formula, space group, system, expt., functional, remark, result
ZnTiPt2, "Fm-3m, cubic", same cell size and shape as LiTiPt2, -, r²SCAN, -, density of states within about 0.2 eV of the Fermi level 0.600 states/eV per atom; mean Fermi velocity 5.042 10⁵ m/s
MgCdGeSiO6, "R3, rhombohedral", -1.5% equibiaxial strain in (0001), -, PBE0@PBE, -, calculated band gap 5.8 eV
FeB, "Pnma, orthorhombic", +1% equibiaxial strain in (010), -, PET-OMat-S (machine-learned potential), -, "energy relative to the unstrained cell 1.826 meV/atom; mean in-plane stress, positive in tension 3.754 GPa"
2H-CuScO2, -, -, -, PBEsol, -, static dielectric constant 13
NiAs-type NiTe, -, [0001] axis strained uniaxially by -3%, -, PET-OMat-S (machine-learned potential), without LO-TO splitting, highest zone-center phonon frequency 226 cm-1
PdPtSe2S2, -, "nanosheet, uniaxial Δa/a_0 = +1.5%, with a the shortest lattice vector", -, HSE06@PBE, -, calculated smallest direct gap 2.293 eV
Li2O, "Fm-3m, cubic", +0.8% equibiaxial strain in (111), "unstrained Li2O (antifluorite, Fm-3m): highest zone-centre phonon 520 cm⁻¹ (powder, Raman spectroscopy)", PBEsol, without LO-TO splitting, highest zone-center phonon frequency 534 cm-1
Pr2TiAlO6, "R-3, rhombohedral", [0001] axis strained uniaxially by -0.5%, -, r²SCAN, -, net magnetic moment 0.5 μB/atom
La2Ni2In, "P4/mbm, tetragonal", +1.12% shear deformation between [100] and [001], -, MACE-MPA-0 (machine-learned potential), -, energy relative to the unstrained cell 0.307 meV/atom; shear stress 0.387 GPa
ZrS, "P4/nmm, tetragonal", -1.5% equibiaxial strain in (001), -, revPBE, -, "density of states within about 0.2 eV of the Fermi level 0.731 states/eV per atom; energy relative to the unstrained cell 6.970 meV/atom; mean in-plane stress, positive in tension -3.604 GPa"
NaLiAg2In4S8, "C2, monoclinic", +3% equibiaxial strain in (001), -, r²SCAN, -, calculated band gap 1.5 eV
BiCu3S3, "R-3, rhombohedral", -, "BiCu3S3 (P212121): formation enthalpy -209.9 kJ/mol (298 K, EMF)", r²SCAN, doubtful: it includes the strain energy of another functional's geometry, formation energy -0.3 eV/atom